Calculated properties

Compound  Space group  System  experiment  Theory  Result
trigonal SrMn₂Bi₂  No. 164  -  -  r2SCAN meta-GGA  maximum local magnetic moment 4.35 μ_B; magnetic polarization J 0.00 T; E(lowest non-FM order) − E(FM) -194 meV per magnetic atom
orthorhombic ZnSeO₃ (zinc selenite)  No. 62  -  -  HSE06, of the electrons alone, at long wavelengths  linear birefringence 0.132; optical refractive index 1.965
fergusonite lutetium niobate  -  -  -  r2SCAN meta-GGA  high-frequency dielectric constant ε_∞ (r2SCAN) 4.62
Sb2As2O3Cl6  P-4  -  -  r2SCAN+rVV10  theoretical electronic band gap 4.01 eV
monoclinic Sr₂Os₃B₅  No. 5  -  -  r2SCAN, from the optical spectrum  plasma frequency of the conduction electrons 2.64 eV
orthorhombic MgPdAl  No. 62  wavelength: 633, thickness: 10  -  PBE, for the best-conducting or the mean polarisation  lowest plasmon energy for the electric field along the most conductive direction or averaged over directions 15.27 eV
orthorhombic BeGeN₂  No. 26  -  -  an optimally tuned hybrid (PBE-based)  tuned amount of Fock exchange in the short range 25.2 %; quadratic spread of the Wannier function used to tune the functional 1.33 Å²
cubic Ba₂ZrTiO₆  No. 225  -  Ba2ZrTiO6 (alloy, Pm-3m): band gap 3.3 eV (diffuse reflectance)  HSE06 hybrid DFT  theoretical electronic band gap 3.90 eV